Computed values

## KYHf2O6 in P4/mmm
SevenNet-0 (machine-learned potential) results
bulk elastic modulus: 170 GPa

## Be3La2P4 in P-6m2
AM05 results
bulk elastic modulus: 68 GPa

## In3AlN4 in P3m1
DFT-PBEsol results
bulk elastic modulus: 148 GPa

## Hf3Si3N8 in P-6
PET-MAD-S 1.6+D3(BJ) (machine-learned potential) results
bulk elastic modulus: 143 GPa

## dhcp Au
DFT-PBEsol results
bulk elastic modulus: 175 GPa
measured: Au (fcc, Fm-3m): bulk modulus 173 GPa (293 K, adiabatic, from elastic moduli)

## Al6P3As2Sb in P3m1
PET-OMAD-S (machine-learned potential) results
bulk elastic modulus: 71 GPa

## GaAl5PAs5 in Cm
MACE-MPA-0 (machine-learned potential) results
bulk elastic modulus: 83 GPa

## Zn4S2SeTe in P3m1
Stillinger-Weber (force field) results
bulk elastic modulus: 95 GPa

## beta-brass (CuZn) in Pm-3m
DFT-PBE results
bulk elastic modulus: 115 GPa
measured: bulk modulus 116.2 GPa (from measured elastic constants)

## ScInN2 in C2/m
PET-OMAD-S (machine-learned potential) results
bulk elastic modulus: 181 GPa

## Pb3SnO in Pm-3m, on the lattice of Ca3SnO
r2SCAN+rVV10 results
bulk elastic modulus: 109 GPa

## RuRhGa2 in Fm-3m
DFT-PBEsol results
bulk elastic modulus: 223 GPa

## V3Mo2N5 in R-3m
PET-OMat-S (machine-learned potential) results
bulk elastic modulus: 290 GPa

## Ga4TeSe3 in P3m1
DFT (LDA) results
bulk elastic modulus: 31 GPa

## NbMoN2 in P-3m1
PET-MAD-S 1.6 (machine-learned potential) results
bulk elastic modulus: 300 GPa

## Cu2GeO2 in C2/c
MACE-MPA-0 (machine-learned potential) results
bulk elastic modulus: 57 GPa